Simulation summary

According to PET-MAD-S 1.6 (machine-learned potential), TiO2 (Pnma) has a mean atomic volume of 15.9 Å^3/atom. Measurements on TiO2 (P42/mnm) find a volume of 10.41 Å³/atom (diffraction).

According to DFT (PBEsol), the (11-20) surface plane of In2GaAlN4 (indium gallium aluminum nitride) (R3m, No. 160) (thickness t = 8.3 Å) has a surface energy of 1.46 J/m^2.

According to DFT (PBE), a neutral Ti-on-Hf antisite in Hf2WTiC4 (C2/m) (32-atom cell) has an average DOS within approximately ±0.4 eV of the Fermi level of 0.307 states/eV per atom.

At the PBE0@PBE level, the (0001) surface plane of β-Si3N4 (P6_3/m, No. 176) (thickness t = 5.8 Å) shows a calculated band gap of 4.48 eV. Experimentally, bulk Si3N4 (amorphous) has a band gap of 5.0 eV (298 K).